Ba6Y2Ga4O15 (barium yttrium gallium oxide) (space group P2/c, No. 13)
functional: HSE06
calculated E_g^dir: 5.33 eV

elpasolite Rb2NaScF6
functional: HSE06
calculated E_g^dir: 9.39 eV

PtSi3P2 (space group P1, No. 1)
functional: HSE06
calculated E_g^dir: 1.70 eV
calculated band gap with SOC: 1.00 eV

zirconium chloride (space group P2/c, No. 13)
functional: HSE06
calculated E_g^dir: 4.79 eV

gamma-magnesium orthogermanate
functional: HSE06
calculated E_g^dir: 5.22 eV
calculated band gap with SOC: 5.21 eV
experimental value: Mg2GeO4 (spinel, Fd-3m): optical gap 5.1 eV (film, spectroscopic ellipsometry)

half-Heusler ScAuPb
functional: HSE06
calculated E_g^dir: 0.54 eV

stannite-type CuZn2InSe4
functional: HSE06
calculated E_g^dir: 1.44 eV
calculated band gap with SOC: 1.34 eV

Cu3SiO4 (space group P4/n, No. 85)
functional: r2SCANh
calculated E_g^dir: 1.39 eV
density: 4.96 g/cc
decomposition energy (negative if stable): 135 meV per atom

Sr2Sc2O5 (strontium scandium oxide) (space group Ima2, No. 46)
functional: HSE06
calculated E_g^dir: 4.71 eV

Te2O3F2 (space group P-1, No. 2)
functional: HSE06
calculated E_g^dir: 4.81 eV

MgSc2S4 (space group Fd-3m)
functional: HSE06
calculated E_g^dir: 2.61 eV
experimental value: band gap 3.0 eV (powder, 300 K, optical)

Ca2YBiO6 (calcium yttrium bismuth oxide) (space group R3, No. 146)
functional: HSE06
calculated E_g^dir: 3.97 eV